| compound | symmetry | case | functional | remark | result | experiment |
|---|---|---|---|---|---|---|
| NaBeSb | P63/mmc | -1.6% biaxial strain in the (0001) plane | WC | - | calculated band gap 0.77 eV | - |
| TiSe2 | - | sheet | GGA-PBE | - | lowest ω_opt(Γ) (< 0 if imaginary) 114.9 cm⁻¹ | - |
| Nb2C | P-3m1, No. 164 | - | r²SCAN | - | D(E) averaged from about 0.2 eV below to about 0.2 eV above EF 0.343 states/eV per atom; average Fermi velocity 3.346 10⁵ m/s | - |
| Ga6N5P | P3m1, No. 156 | - | PET-OMat-S (machine-learned potential) | - | C44 73.75 GPa; Poisson's ratio νH in the Hill approximation 0.248; theoretical Vickers hardness (Hv, empirical model) 12.37 GPa; polycrystalline longitudinal elastic wave velocity vl 6.649 km/s; speed of sound (shear waves, polycrystal) 3.851 km/s; Debye temperature from elastic constants 541.0 K | - |
| GeSe | - | isolated sheet | GGA-PBEsol | - | mean 2D Young's modulus 47.38 N/m | - |
| Li2NF | P-6m2 | at 5 GPa | GGA-PBEsol | - | volume per atom 8.2 Å^3/atom | - |
| NiAs-type TiAs | - | -0.8% (0001) biaxial strain | GGA-PBEsol | - | out-of-plane strain ε⊥ for the (0001) orientation 0.910 % | - |
| WZrS2Te2 | P-6m2, No. 187 | - | rVV10 | without LO-TO splitting | highest phonon wavenumber at q = 0 (without LO–TO splitting) 383 cm⁻¹ | - |
| TiZrC2 | P63mc | - | PET-OMat-S (machine-learned potential) | without LO-TO splitting | highest phonon wavenumber at q = 0 (without LO–TO splitting) 694 cm⁻¹ | - |
| TaNb2N3 | Amm2, No. 38 | +3% [010] uniaxial strain | GGA-PBEsol | - | longest N bond length in the first coordination shell 2.242 Å; mean ε_trans -0.678 % | - |
| B2 HfRu | Pm-3m | - | r²SCAN | without LO-TO splitting | highest phonon wavenumber at q = 0 (without LO–TO splitting) 170 cm⁻¹ | - |
| HfTaCN | P3m1 | - | GGA-PBEsol | - | D(E) averaged from about 0.2 eV below to about 0.2 eV above EF 0.666 states/eV per atom; average Fermi velocity 3.232 10⁵ m/s | - |
| In2GaAlO6 | Cm | - | HSEsol | - | calculated band gap 3.36 eV | - |
| SiGe | P-3m1 | - | RPBE | doubtful: the gap is so narrow that the bands may be crossed or inverted | calculated band gap 0.05 eV | Si0.5Ge0.5 (alloy, amorphous): optical gap 1.45 eV (film, hydrogenated a-Si,Ge:H, about 50 at.% Ge, glow discharge, Tauc plot) |
| HfZrGe2O8 | I-4, No. 82 | - | GGA-PBE | - | calculated lowest direct bandgap 3.950 eV | - |
| ZrVH4 | C2/m | on the lattice of ZrTiH4 | GGA-PBE | - | mean nearest-neighbour (NN) spacing 1.923 Å; avg. NN distance at the V site (8 neighbors) 1.942 Å | - |
| MoNBr | Cmmm, No. 65 | pressurized to 6 GPa | r²SCAN | - | D(E) averaged from about 0.2 eV below to about 0.2 eV above EF 0.633 states/eV per atom | - |
| CuIn2AsS2 | I-4m2, No. 119 | - | LAK | doubtful: it includes the strain energy of another functional's geometry | enthalpy of formation -0.61 eV atom⁻¹ | - |
| YSc4In2N7 | Cm, No. 8 | +1.2% [010] uniaxial strain | MACE-MPA-0+D3(BJ) (machine-learned potential) | - | volume per atom 12.1 Å^3/atom | - |
| orthorhombic-I HfO2 | Pbca, No. 61 | -1.6% (001) biaxial strain | GGA-PBEsol | - | cell length a 5.053 Å; unit-cell parameter b 5.165 Å; lattice constant c 10.18 Å; theoretical density 10.52 g/cm³; mean nearest-neighbour (NN) spacing 2.069 Å; min. O–1NN distance 2.033 Å | HfO2 (Pbca): a = 5.06, b = 10.017, c = 5.228 Å (diffraction, on the paper's own axes); unstrained HfO2 (phase not stated): density 10.108 g/cm³ (X-ray diffraction) |
| WMoN2 | Pmm2, No. 25 | - | SevenNet-0 (machine-learned potential) | - | arithmetic mean of the Voigt and Reuss shear moduli 90.17 GPa; Hill Young's modulus EH 248.2 GPa; Poisson's ratio νH in the Hill approximation 0.376; polycrystalline longitudinal elastic wave velocity vl 6.088 km/s; speed of sound (shear waves, polycrystal) 2.711 km/s; Debye temperature from elastic constants 417.0 K | - |
| SnSe2O6 | Pa-3, No. 205 | -0.75% [001] uniaxial strain | PET-MAD-S 1.6 (machine-learned potential) | - | energy difference ΔE with respect to the unstrained lattice 0.063 meV atom⁻¹; σ (uniaxial, tension positive) -0.196 GPa | - |
| CoSi | Pnma, No. 62 | - | GGA-PBE | - | volume per atom 11.7 Å^3/atom | - |
| AlSb | - | - | r²SCAN | - | effective mass of electrons 0.30 m0 | electron mass 0.39 m_e (zincblende, X minimum) |
| HfGeSi2O8 | Imm2 | +1% biaxial strain in the (001) plane | GGA-PBEsol | - | hole effective mass (harmonic mean over directions) 1.614 m0; energy difference ΔE with respect to the unstrained lattice 2.142 meV atom⁻¹; half-trace of the in-plane stress tensor (compression negative) 3.818 GPa | - |
| Cu6PbO5 | I4mm, No. 107 | - | WC | - | volume per atom 11.9 Å^3/atom | - |
| In3GaN3As | Pm, No. 6 | uniaxial [100] strain of -3.6%, laterally clamped | GFN1-xTB (tight binding) | - | energy difference ΔE with respect to the unstrained lattice 10.33 meV atom⁻¹; σ (uniaxial, tension positive) -5.323 GPa | - |
| CeNiAs | P6_3/mmc, No. 194 | - | PET-OMat-S (machine-learned potential) | - | enthalpy of formation -1.02 eV atom⁻¹ | - |
| MgCdO2 | P4/nmm, No. 129 | - | DFT-LDA | - | enthalpy of formation -1.93 eV atom⁻¹ | - |
| Ca4Te3Se | Pm-3m | - | RPBE | - | calculated band gap 1.60 eV | - |
| cubic perovskite KMnF3 | - | - | GGA-PBEsol | not the ground state | volume per atom 14.8 Å^3/atom | volume 14.70 Å³/atom (298 K, diffraction) |
| BiSbSeTe2 | Cm | -2.4% uniaxial strain along [100] | r²SCAN+D3(BJ) | - | longest Se bond length in the first coordination shell 3.256 Å; mean ε_trans 0.506 % | - |